Simulation summary

NbTlO$_3$ in C2/c / r2SCAN meta-GGA / ΔE$_f$: -2.32 eV/atom
Th3OsRhSb3 in P3m1 / r2SCAN meta-GGA / ΔE$_f$: -0.91 eV/atom
IrRh$_3$Ba$_2$ in R$\bar{3}$m / r2SCAN meta-GGA / ΔE$_f$: -0.15 eV/atom
rocksaline WMgN$_2$ / r2SCAN meta-GGA / ΔE$_f$: -1.07 eV/atom
Sr$_2$NH in R$\bar{3}$m / r²SCAN+rVV10 / ΔE$_f$: -0.81 eV/atom
InPbSeBr in R3m / r²SCAN+rVV10 / ΔE$_f$: -0.66 eV/atom
CdLiO in R$\bar{3}$m / HSE06 hybrid DFT / ΔE$_f$: -1.08 eV/atom
WTiS in P4/nmm / r2SCAN meta-GGA / ΔE$_f$: -0.94 eV/atom
Rb4MgMoN4 in I222 / r2SCAN meta-GGA / ΔE$_f$: -0.43 eV/atom
NbKO$_3$ in C2/m / r2SCAN meta-GGA / ΔE$_f$: -2.73 eV/atom [experiment: NbKO3 (orthorhombic perovskite, Amm2): formation enthalpy = -1336 kJ/mol (powder, 298 K, oxide melt solution calorimetry with thermochemical cycle)]
L12 Rh$_3$Ta in Pm$\bar{3}$m / r2SCAN meta-GGA / ΔE$_f$: -0.65 eV/atom
SnPtBa in P$\bar{6}$m2 / r2SCAN meta-GGA / ΔE$_f$: -0.84 eV/atom
M'-TaLuO$_4$ / r2SCAN meta-GGA / ΔE$_f$: -3.52 eV/atom
Th$_2$LiN$_3$ in P$\bar{3}$m1 / r2SCAN meta-GGA / ΔE$_f$: -1.47 eV/atom
Os$_4$BaKP$_4$ in Cmmm / r2SCAN meta-GGA / ΔE$_f$: -0.65 eV/atom
Al$_5$Ni$_2$La in Immm / r2SCAN meta-GGA / ΔE$_f$: -0.64 eV/atom